* half-Heusler titanium cobalt antimonide [#216]: r2SCAN+D4 lattice constant a 5.838 Å; vs experiment: a = 5.882 Å (half-Heusler, MgAgAs type, ceramic, 300 K, X-ray powder diffraction with Ge standard)
* Mo2N [I41/amd]: SCAN lattice constant a 4.251 Å, lattice constant c 7.880 Å; vs experiment: a = 4.2, c = 8 Å (diffraction)
* orthorhombic lead tetraborate [#31]: SCAN lattice constant a 10.832 Å, lattice constant b 4.448 Å, lattice constant c 4.243 Å; vs experiment: a = 10.86, b = 4.463, c = 4.251 Å (293 K, diffraction, on the paper's own axes)
* L12 Rh3Ta [#221]: r2SCAN lattice constant a 3.864 Å; vs experiment: a = 3.86 Å (L1_2)